Calculated properties

HISS+SOC run on NbRu3B [Pm-3m] finished: average volume per atom = 13 Å³ per atom
GFN1-xTB (tight binding) run on AlAs₆Ga₄In [P3m1] finished: average volume per atom = 24 Å³ per atom
r²SCAN run on magnesium carbodiimide [R3̄m] finished: average volume per atom = 11 Å³ per atom
PBEsol run on Pd₄Se [P4̄2₁c], (001) plane strained biaxially by -1% finished: average volume per atom = 15 Å³ per atom
r²SCAN run on BGaP₂ [R3m], (101̄0) plane strained biaxially by +1% finished: average volume per atom = 16 Å³ per atom
r²SCAN run on Hf₄O₂SZn [P6̄m2] finished: average volume per atom = 15 Å³ per atom
PET-OMat-S (machine-learned potential) run on LaSb₂Se₂Y₃ [Pm] finished: average volume per atom = 28 Å³ per atom
r²SCAN run on As₂BaNi₂ [P3̄m1] finished: average volume per atom = 21 Å³ per atom
PBEsol run on GaHf₄In [C2/m] finished: average volume per atom = 20 Å³ per atom
PBEsol run on alpha-silver gallate, +1.5% axial strain in the [11̄00] direction finished: average volume per atom = 12 Å³ per atom; vs lab value: unstrained AgGaO2 (Pna21): volume = 13.59 Å³/atom (293 K, diffraction)
PET-OMat-S (machine-learned potential) run on CoF₆Sr [R3̄m] finished: average volume per atom = 13 Å³ per atom
HSE06 run on layered lithium niobite, (101̄0) plane strained biaxially by +2% finished: average volume per atom = 10 Å³ per atom; vs lab value: unstrained LiNbO2 (P63/mmc): volume = 9.66 Å³/atom (diffraction)
AM05 run on La3In2 [I4/mmm] finished: average volume per atom = 30 Å³ per atom
r2SCAN+D3(BJ) run on LaSe₃Y [Fdd2] finished: average volume per atom = 32 Å³ per atom
AM05 run on tellurium [Pm3̄m], P = 3 GPa finished: average volume per atom = 30 Å³ per atom; vs lab value: Te (P3121) at ambient pressure: volume = 33.99 Å³/atom (diffraction)
r²SCAN run on Al₃CuW₄ [P3m1] finished: average volume per atom = 15 Å³ per atom
PET-OMAD-S (machine-learned potential) run on BiTaTi₂ [P4/mmm] finished: average volume per atom = 19 Å³ per atom
SCAN+rVV10 run on KTaO3 [Pm-3m] finished: average volume per atom = 13 Å³ per atom; vs lab value: volume = 12.69 Å³/atom (298 K, diffraction)
rVV10 run on AsHg₂I₂ [P1̄] finished: average volume per atom = 34 Å³ per atom
r2SCAN+rVV10 run on Se₃Sn₅Te₂ [C2/m] finished: average volume per atom = 29 Å³ per atom
r2SCAN+D3(BJ)-ATM run on AuLa₃Zn₂ [P4/mmm] finished: average volume per atom = 26 Å³ per atom
rMS-RPBEl run on Be2Sn2PAs3 [C2], +3% biaxial strain in the (001) plane finished: average volume per atom = 23 Å³ per atom
PBEsol run on Cd₅S₂Se₂Te [R3m] finished: average volume per atom = 22 Å³ per atom
LDA run on CaSb₂Sr₂ [P3̄m1] finished: average volume per atom = 34 Å³ per atom